Simulation summary

When trigonal HfSi3C4 in P3m1 (15 GPa) is calculated with LAK, the computed band gap Eg is 1.3 eV.

We ran CHGNet 0.3.0 (machine-learned potential) on orthorhombic ordered Hf0.5Zr0.5MoO4 in C222 (remark: without LO-TO splitting) and found that its ω_max(Γ) is 618 cm-1.

When CSi3 in P-4m2 (at 3 GPa) is calculated with DFT-LDA, the volume per atom is 14 Å3/atom.

We ran PET-OMAD-S+D3(BJ) (machine-learned potential) on beta-BiF3 and found that its volume per atom is 13 Å3/atom. In the lab, BiF3 (Fm-3m) shows a volume of 12.10 Å³/atom (295 K, diffraction).

We ran GFN1-xTB (tight binding) on monoclinic ordered Ga0.5Al0.5As0.875Sb0.125 in Pm (uniaxially strained by -1% along [001]) and found that its volume per atom is 23 Å3/atom.

When wurtzite MgSe is calculated with PET-OMat-S (machine-learned potential), the volume per atom is 27 Å3/atom.

When 1T-PtS2 is calculated with optB88-vdW, the E_form is -0.6 eV per atom. When it is measured, the formation enthalpy is -108.8 kJ/mol.

We ran GGA-PBE on tetragonal ordered Hf0.4Zr0.4Ti0.2N in I4mm (shear strain of +2.4% between the [001] and [110] directions) and found that its near-Fermi-level density of states (DOS, window half-width ≈ 0.2 eV) is 0.349 states/eV per atom.

We ran SevenNet-0 (machine-learned potential) on SrCaSn2O6 in P4/mmm and found that its GH is 78.59 GPa, its Young's modulus (Voigt–Reuss–Hill average) is 199.2 GPa, its elastic tensor component C11 is 271.9 GPa, its elastic tensor component C12 is 80.42 GPa, its elastic tensor component C13 is 77.04 GPa and its elastic tensor component C33 is 273.2 GPa.

When rutile VO2 in P42/mnm (at 10 GPa) is calculated with DFT-LDA, the volume per atom is 9 Å3/atom. In experiments on VO2 (P42/mnm) at ambient pressure, the volume is 9.77 Å³/atom (diffraction).

When orthorhombic ordered AlP0.25As0.75 in Amm2 is calculated with MACE-MPA-0 (machine-learned potential), the total-energy difference E − E(ordered I-42m) is 6.661 meV atom⁻¹.

We ran GGA-PBE on orthorhombic ZrSiCSn in Pmm2 and found that its near-Fermi-level density of states (DOS, window half-width ≈ 0.2 eV) is 0.698 states/eV per atom and its average vF is 3.580 10⁵ m/s.

When tetragonal Ag2Cu2PI in P4mm is calculated with r²SCAN, the E_form is 0.0 eV per atom.

We ran GGA-PBE on Sn3SiC4 in P-43m (+2.4% biaxial strain in the (001) plane, other dimensions held) (remark: without LO-TO splitting) and found that its ω_max(Γ) is 625 cm-1.

We ran GGA-PBEsol on a sheet of Sc2SbAsSe3Te3 (remark: doubtful) and found that its CBM depth below vacuum is 4.2 eV.

We ran PBE+D3(BJ) on monoclinic NbW3Se5Te3 in Cm (remark: doubtful) and found that its near-Fermi-level density of states (DOS, window half-width ≈ 0.4 eV) is 0.310 states/eV per atom.

When theta-TaN is calculated with GGA-PBEsol, the lowest optical-branch frequency at the BZ center (negative for an imaginary mode) is 532.0 cm-1.

We ran GGA-PBE on monoclinic Ca3Mg3N4 in P2/m and found that its CBM effective mass is 0.13 mₑ.

When trigonal Cs4PtPdC4 in P-3m1 is calculated with GGA-PBEsol, the CBM effective mass is 0.39 mₑ.

When a 2D sheet of Ge2Sb2S5 is calculated with HSE, the ionization energy is 5.8 eV.

We ran PBE+D3(BJ) on monoclinic TiSn2PtS8 in P2/m (uniaxially strained by -1.5% along [100]) and found that its a-axis lattice constant is 6.172 Å, its b lattice parameter is 3.585 Å, its c-axis length is 10.90 Å, its theoretical density is 5.071 g/cm^3, its average nearest-neighbor distance ⟨dNN⟩ is 2.446 Å and its d_min(Pt–first shell) is 2.394 Å.

When monoclinic BaAu2PbO4 in C2/m (-0.75% (001) biaxial strain) is calculated with GGA-PBE, the volume per atom is 20 Å3/atom.

We ran GGA-PBEsol on LaAlO3 in P3m1 and found that its static εr is 24. As measured, LaAlO3 (phase not stated) has a static permittivity of 24.2 (300 K, at 10 GHz).

When tetragonal ZnCl2 in P4_2/nmc is calculated with revPBE+D3(BJ), the bulk elastic modulus is 21 GPa. Experiment gives ZnCl2 (phase not stated) a bulk modulus of 15.1 GPa (low-pressure phase).

We ran PET-MAD-S 1.6 (machine-learned potential) on trigonal PbSn5C6 in P3m1 and found that its E_form is 0.9 eV per atom.

When SnGe3 in P63mc (-0.5% biaxial strain in the (0001) plane) is calculated with r²SCAN (remark: without LO-TO splitting), the ω_max(Γ) is 269 cm-1.

We ran GGA-PBEsol on tetragonal ordered Zr0.75Hf0.25O2 in P-4m2 (-1.5% (110) biaxial strain) and found that its out-of-plane strain ε⊥ for the (110) orientation is 0.603 %.

When tetragonal Li2ClF in P4/mmm is calculated with AM05, the volume per atom is 13 Å3/atom.

We ran MACE-MPA-0 (machine-learned potential) on monoclinic AgGaSeTe in Cc (+2.4% (001) biaxial strain) and found that its elastic strain energy is 3.813 meV atom⁻¹ and its average in-plane stress (tensile positive) is 0.902 GPa.

We ran PBE+D3(BJ) on Al2NP in R3m and found that its E_form is -0.7 eV per atom.

When rhombohedral Ga2NP in R3m (12 GPa) is calculated with GGA-PBE, the near-Fermi-level density of states (DOS, window half-width ≈ 0.2 eV) is 0.071 states/eV per atom.

We ran rVV10 on orthorhombic ordered Sn0.5Ge0.5S in Pmn2_1 and found that its lowest optical-branch frequency at the BZ center (negative for an imaginary mode) is 40.28 cm-1.